1. CaTeF6 in Immm, on the lattice of SrTeF6: HSE12 calculated smallest direct gap 6.055 eV
2. CsSbSeTe in #160: LMBJ calculated smallest direct gap 1.683 eV
3. Zn₃InAlS₆ in #146: HSE06 calculated smallest direct gap 3.146 eV, hole effective mass mh* harmonically averaged over directions 0.722 m0
4. C₂H₆S₆ in #14: HSE06+D3(BJ) calculated smallest direct gap 1.644 eV, hole effective mass mh* harmonically averaged over directions 2.603 m0
5. zinc tantalate in #5: MN12-SX calculated smallest direct gap 5.843 eV [lab value: ZnTa2O6 (Pbcn): band gap 4.36 eV]
6. chalcopyrite magnesium silicon phosphide, under uniaxial strain of -4.5% in the [110] direction, other dimensions fixed: GW (G₀W₀@r2SCAN) calculated smallest direct gap 2.157 eV [lab value: unstrained MgSiP2 (I-42d): band gap 2.2 eV]
7. AsS in C2/c, at 1.5 GPa: rev-vdW-DF2 calculated smallest direct gap 1.243 eV
8. Sc₂AlN₃ in #36: HSEsol calculated smallest direct gap 1.825 eV
9. Co₄P₄Se₃S in #146: TM calculated smallest direct gap 1.336 eV
10. Hf₃TiS₈ in #166: DD-PBE0 calculated smallest direct gap 1.102 eV
11. SrCuSeF in P4/nmm, on the lattice of SrCuSF: PBEsol calculated smallest direct gap 1.689 eV [lab value: SrCuSeF (P4/nmm): optical gap 2.8 eV (at an unstated temperature, by optical transmission, on a film)]
12. copper(II) oxide in #12: HSE06 (remark: doubtful) calculated smallest direct gap 1.141 eV
13. tetragonal zircon BiVO4 in I41/amd: HSEsol calculated smallest direct gap 3.804 eV
14. CaB2F8 in P-3m1, +1.6% biaxial strain in the (0001) plane, other dimensions held: r2SCAN0 calculated smallest direct gap 11.35 eV
15. Pb₂Zn₃S₄Se in #160: HSE06 calculated smallest direct gap 1.423 eV
16. CsMg₃CdP₃ in #25: HSE06 calculated smallest direct gap 2.209 eV